Calculated properties

Calculations on Na3OCl [Pm-3m] with r2SCAN+rVV10 yield a density of 2.28 g/cm³, an energy above competing phases of 10 meV/atom and a cohesive energy of 3.19 eV/atom.

Calculations on PaFeAl [No. 12] with r2SCAN yield a spin polarisation of the current, negative for the minority spin of 0.00 %, a lowest plasma frequency of any direction of 2.01 eV, a highest plasma frequency of any direction of 2.53 eV, a resistivity times mean free path of 28.2 10⁻¹⁶ Ω m², a resistivity times mean free path, along the best axis of 23.5 10⁻¹⁶ Ω m² and a resistivity times mean free path, along the worst axis of 33.4 10⁻¹⁶ Ω m².

With r2SCAN, we obtain for the (011) surface of brownmillerite Sr2In2O5 [Ima2] a surface energy of 1.19 J/m².

Calculations on Sr<sub>3</sub>Si<sub>4</sub> [No. 71] with r2SCAN yield a bulk modulus of 53 GPa.

Calculations on a neutral missing oxygen atom in Ba<sub>9</sub>Sc<sub>2</sub>Si<sub>6</sub>O<sub>24</sub> [No. 148] (μ_O at the O-rich limit) with r2SCAN yield a defect formation energy of 5.80 eV.

With derived from r2SCAN, and from the RPA on the lowest face (on RPBE's orbitals, with r2SCAN's relaxation), we obtain for rock-salt MgSe a Griffith toughness by the RPA of 0.328 MPa √m.

With HSE06, we obtain for Ca2Ga2Se2S3 [P1] an energy of formation of -1.31 eV per atom.

Calculations on ScAlO<sub>3</sub> [No. 148] with r2SCAN yield a calculated band gap of 5.04 eV.

In the lab, NaTaO3 (Pnma) shows a formation enthalpy of -2.856 eV/atom (orthorhombic perovskite, powder, 298 K, oxide melt solution calorimetry with thermochemical cycle). Calculations on orthorhombic NaTaO<sub>3</sub> [No. 62] with r2SCAN yield an energy of formation of -2.90 eV per atom.

With the study of doping limits (r2SCAN, against HSE06's band edges), we obtain for pyrochlore Lu2Ti2O7 [Fd-3m] a p-type doping limit above the valence-band top of 1.61 eV.

With r2SCAN+rVV10, we obtain for BiSbS<sub>3</sub> [No. 62] a bulk modulus of 31 GPa.

Measurements on AgAlTe2 (I-42d) find a band gap of 2.27 eV. Calculations on chalcopyrite AgAlTe<sub>2</sub> with HSE06 yield a calculated band gap of 2.07 eV.

With r2SCAN+rVV10, we obtain for Li2TeCl6 [P-31m] an energy of formation of -1.38 eV per atom.

With r2SCAN, we obtain for Ni<sub>4</sub>Pb<sub>3</sub>Sn [No. 59] a shear modulus of 45 GPa and a Young's modulus of 118 GPa.

With r2SCAN, we obtain for the Ba<sub>2</sub>BiF<sub>2</sub> (1 0 0) surface [No. 139] a work function of 2.21 eV.

Calculations on BiTa<sub>3</sub>O<sub>9</sub> [No. 62] with r2SCAN yield a density of 9.42 g/cm³, an energy above competing phases of 17 meV/atom and a cohesive energy of 6.75 eV/atom.